DFT results

TPSS gives MoN (space group P63/mmc) (at 1.5 GPa) a volume of 10.1 Å³/atom. In the lab, MoN (P63mc) at ambient pressure shows a volume of 10.01 Å³/atom (diffraction).

r²SCAN gives AlBiO2 (space group C2/m) a volume of 13.6 Å³/atom.